DFT results

At the PBE+U level, EuPdTl (Pnma, no. 62) shows a volume of 25.7 Å³ per atom.

According to SevenNet-0 (machine-learned potential), Li₂NbBiO₆ (R3̄, no. 148) (+2.25% biaxial (0001) strain at constant perpendicular cell length) has an energy relative to the unstrained cell of 8.005 meV/atom and a mean in-plane stress, positive in tension of 4.668 GPa.

At the LDA level, Li₇TaO₆ (R3, no. 146) (uniaxial strain ∥ [0001]: +4.5%, transverse dimensions constant) shows a calculated band gap of 4.47 eV.

According to LDA, MgSiO₃ (magnesium metasilicate) (C2/m, no. 12) has a hole mass (harmonic mean over directions) of 2.401 m_e, a shear modulus (Hill average) of 91.78 GPa, a Young's modulus (Hill average) of 229.3 GPa, a Poisson's ratio (Hill average) of 0.249 and a longitudinal speed of sound in a polycrystal of 8.950 km/s. As measured, MgSiO3 (Pbca) has a Poisson's ratio of 0.215 (295 K, Voigt-Reuss-Hill average of measured elastic constants). As measured, MgSiO3 (orthorhombic perovskite (Pbnm), Pnma) has a shear modulus of 175 GPa (300 K, Brillouin light scattering). As measured, MgSiO3 (orthorhombic) has a longitudinal speed of sound of 8.078 km/s (single crystal, 298 K, Hill average from single-crystal elastic constants, Brillouin scattering). As measured, MgSiO3 (phase not stated) has a Young's modulus of 90 GPa (ceramic).

At the HSE06@PBE level, zinc-blende AlAs (F-43m) (-3% biaxial strain in the (110) plane) shows a calculated band gap of 1.59 eV. As measured, unstrained AlAs (F-43m) has a band gap of 2.2 eV (298 K).

At the EAM (force field) level, Ag₃Cu₃Al₂ (R3̄m, no. 166) shows an elastic constant C11 of 107.7 GPa, an elastic constant C12 of 89.14 GPa, an elastic constant C13 of 61.70 GPa, an elastic constant C33 of 136.3 GPa and an elastic constant C44 of -15.31 GPa.

At the BLYP level, Ta2NbSi6 (C222) (on the lattice of Ta2NbGe6) shows a density of states within about 0.2 eV of the Fermi level of 0.391 states/eV per atom.

According to PBEsol, Ca₂TiSnO₆ (P4/mmm, no. 123) has a calculated smallest direct gap of 2.402 eV.

According to AM05, ordered Si₀.₅Ge₀.₅O₂ (I4₁md, no. 109) has a calculated smallest direct gap of 3.103 eV.

At the PBEsol level, HfRuBi (P6̄2m, no. 189) (at a pressure of 2 GPa) shows a density of states within about 0.2 eV of the Fermi level of 0.608 states/eV per atom.

According to PBE, Sr2TiSnO6 (C2/m) has an energy of formation of -2.68 eV per atom.

According to r²SCAN, ZrTi3Si2Ge2 (Pm) (+1.6% biaxial strain in the (010) plane) has a volume of 16.5 Å³ per atom.

At the PBEsol level, TaC (tantalum monocarbide) (P6₃/mmc, no. 194) (hexagonal wurtzite as starting point) shows a density of 12.43 g/cm³, a mean distance to the nearest neighbour of 2.126 Å, a lattice constant a of 3.682 Å, a lattice constant c of 4.391 Å and a shortest distance from Ta to another atom of 2.126 Å. As measured, TaC (Fm-3m) has a density of 14.48 g/cm³ (theoretical density).

At the PET-OMat-S (machine-learned potential) level, InAlSb2 (R3m) (+6.75% shear strain between [11-20] and [0001]) (remark: without LO-TO splitting) shows a top optical phonon of 293 cm⁻¹.

According to PET-OMat-S (machine-learned potential), LaMnSi₂ (Cmcm, no. 63) (-3% biaxial (100) strain at constant perpendicular cell length) has an energy relative to the unstrained cell of 26.69 meV/atom and a mean in-plane stress, positive in tension of -8.194 GPa.

At the PBE level, Li₃BiTe₄ (I4̄2m, no. 121) shows an energy of formation of -0.48 eV per atom.

According to r²SCAN, HfZr2VN4 (Pmm2) has a net moment of 0.27 μB per atom.

At the MACE-MPA-0 (machine-learned potential) level, TiTaGe₂ (Pmm2, no. 25) (-1% equibiaxial strain in (100)) shows an energy relative to the unstrained cell of 1.371 meV/atom and a mean in-plane stress, positive in tension of -1.262 GPa.

At the PBEsol level, ZnAl₂ZrN₄ (Pm, no. 6) shows a volume of 11.9 Å³ per atom.

At the PET-OMat-S (machine-learned potential) level, WSiC2 (P3m1) shows a volume of 11.7 Å³ per atom.

According to PBEsol, Bi2InGaO6 (P-6m2) has a lattice constant a of 3.675 Å, a lattice constant c of 12.27 Å, a density of 8.082 g/cm³, a mean distance to the nearest neighbour of 2.092 Å, a shortest distance from In to its first shell of neighbours of 2.121 Å and a longest distance from In to its first shell of neighbours of 2.122 Å.

According to PW91, an atomically thin sheet of ordered InTe₀.₅Se₀.₅ has a calculated band gap of 1.16 eV.

According to bond-order (force field), zincblende cadmium selenide (F4̄3m, no. 216) (uniaxial strain ∥ [001]: -1.5%) has a volume of 27.5 Å³ per atom. In experiments on unstrained CdSe (P63mc), the volume is 28.05 Å³/atom (diffraction).

According to r²SCAN, BaSnO2S (P4/mmm) (at 2 GPa) has a volume of 17.7 Å³ per atom.

According to PBEsol, GeZr₃C₃Sn (P3m1, no. 156) (at a pressure of 6 GPa) has a volume of 17.1 Å³ per atom.

According to LDA, ordered CdS₀.₅Se₀.₅ (Cm, no. 8) (+4.5% shear deformation between [100] and [010]) has a hole mass (harmonic mean over directions) of 0.191 m_e, an energy relative to the unstrained cell of 2.480 meV/atom and a shear stress of 0.681 GPa.

According to LAK, hcp Cu (P63/mmc) has a density of states within about 0.2 eV of the Fermi level of 0.304 states/eV per atom and a mean Fermi velocity of 10.21 10⁵ m/s.

At the PBEsol level, BaSrHfTiO6 (Pmm2) shows a volume of 13.3 Å³ per atom.

According to r²SCAN, Cs4CdNi3F12 (R-3m) (remark: doubtful) has a mean electron mass of 7.09 electron masses.

According to PBE, ordered MgS₀.₅Te₀.₅ (P3m1, no. 156) (-2.4% equibiaxial strain in (112̄0)) has a lattice constant a of 4.267 Å, a lattice constant c of 6.850 Å, a density of 3.127 g/cm³, a mean distance to the nearest neighbour of 2.529 Å, a shortest distance from Te to its first shell of neighbours of 2.721 Å and a longest distance from Te to its first shell of neighbours of 2.800 Å.

At the PET-OMAD-S (machine-learned potential) level, zincblende silver(I) bromide shows a bulk modulus of 35 GPa. Measurements on AgBr (Fm-3m) find a bulk modulus of 40.8 GPa (single crystal, 298 K, from single-crystal elastic constants).

According to PBE+U, Rb₂Fe₆O₇ (Pnnm, no. 58) has a lattice constant a of 10.87 Å, a lattice constant b of 10.90 Å and a lattice constant c of 3.703 Å.